Calculations on cubic K2SiF6 in Fm-3m with DFT (PBEsol) yield a frequency of the lowest Γ-point optical mode (negative values denote imaginary frequencies) of 49.77 cm-1, a direction-averaged optical dielectric constant of 1.919, an orientationally averaged refractive index in the long-wavelength limit of 1.385 and a double refraction (ne − no) of 0.000. In the lab, K2SiF6 (Fm-3m) shows a refractive index of 1.34 (hieratite, at 589 nm).

With DFT (PBEsol), we obtain for a 2D sheet of WMoS₄ (uniaxial Δa/a0 = -1%, with a the shortest lattice vector) an in-plane lateral strain of 0.224 %.

With DFT (PBEsol), we obtain for PdIrSi2 in Pmm2 an enthalpy of formation of -0.59 eV atom⁻¹.

With MACE-MPA-0 (machine-learned potential), we obtain for TaNbN₂ in Pmm2 (1.5 GPa) an atomic volume of 10.9 Å³/atom.

Calculations on LiIn₃As₂Se₂ in P-4m2 with PET-OMAD-S (machine-learned potential) (remark: without LO-TO splitting) yield a top zone-centre optical mode of 344 cm-1.

Calculations on tetragonal chromium monoboride (-1.5% axial strain along [100] at fixed cross-section) with DFT (PBEsol) yield a DOS within ~0.2 eV of EF of 0.505 states/eV per atom and an elastic strain energy of 3.590 meV/atom.

Calculations on BiInGa₂O₆ in R3 ([1-100]–[0001] shear strain: +1.2%) with DFT (PBE) yield a conduction-band effective mass of 0.63 m_0.

With rSCAN, we obtain for AuInTe₂ in I4/mcm (remark: doubtful: it includes the strain energy of another functional's geometry) an enthalpy of formation of 0.12 eV atom⁻¹.

Calculations on Sb₂O₅ (diantimony pentoxide) in P2₁/c (10 GPa) with DFT (r2SCAN) yield a lattice constant a of 9.514 angstrom, a lattice constant b of 4.799 angstrom, a unit-cell parameter c of 7.063 angstrom, a mass per unit volume of 7.103 g cm⁻³, a mean NN distance of 1.921 angstrom and a smallest first-neighbour distance of antimony of 1.871 angstrom. Experiment gives Sb2O5 (C2/c) at ambient pressure a density of 6.7 g/cm³.

With CHGNet 0.3.0 (machine-learned potential), we obtain for TiO2 in P42/nmc (at 4 GPa) an atomic volume of 10.0 Å³/atom. In the lab, TiO2 (P42/mnm) at ambient pressure shows a volume of 10.41 Å³/atom (diffraction).

Calculations on a 2D sheet of InGaTe₂ with HSE03 yield a calculated min. direct gap of 2.098 eV.

With HSE06@PBE, we obtain for wurtzite CdTe in P63mc (-2% biaxial strain in the (0001) plane) a calculated min. direct gap of 1.279 eV. When CdTe (P63mc) is measured, the band gap is 1.47 eV (film, UV-Vis absorption).

With EAM (force field), we obtain for Ni₂AgCu₃ in Pm (+2.4% (001) biaxial strain) an elastic strain energy of 6.958 meV/atom and a mean biaxial stress (tension positive) of 3.453 GPa.

Calculations on Fe₉Co₇ in Pm-3m (uniaxially strained by -1.6% along [110]) with DFT (PBE) yield a total magnetic moment per atom of 2.29 Bohr magnetons per atom.

With DFT (PBEsol), we obtain for TiGeSi in P2 (12 GPa) a DOS within ~0.4 eV of EF of 0.347 states/eV per atom.

Calculations on CsBa₂PBr₂ in P-6m2 with SevenNet-l3i5 (machine-learned potential) yield an atomic volume of 41.5 Å³/atom.

With HSE06@PBE, we obtain for Cs₂LiGaH₄F₂ in C2/m (+2% axial strain along [001] at fixed cross-section) a calculated band gap of 3.51 eV.

With DFT (PBE), we obtain for AgInCr₄Se₈ in F-43m (-2.25% (111) biaxial strain) a total magnetic moment per atom of 0.86 Bohr magnetons per atom.

With PW91, we obtain for CuAu-ordered Ga₂SbAs (+2.25% (100) biaxial strain) (remark: without LO-TO splitting) a top zone-centre optical mode of 226 cm-1.

With DFT (r2SCAN), we obtain for GePbCSn in Pmm2 a DOS within ~0.2 eV of EF of 0.311 states/eV per atom and an average band velocity magnitude at EF of 6.677 10⁵ m/s.

With PBE+D3(BJ), we obtain for Sn₂P in I4₁/amd a bulk modulus K of 63 GPa.

With PW91, we obtain for BaZrTe₃ in P6₃/mmc a DOS within ~0.2 eV of EF of 0.410 states/eV per atom.

Calculations on BaSr₂Ru₃O₉ in P4/mmm (-0.8% (100) biaxial strain) with DFT (PBEsol) yield an atomic volume of 12.2 Å³/atom.

Calculations on a 2D sheet of C (carbon) (under an in-plane biaxial strain of +1.2%) with DFT (r2SCAN) yield an elastic strain energy of 9.576 meV/atom and a mean in-plane stress (σxx + σyy)/2 (negative in compression) of 4.867 N/m.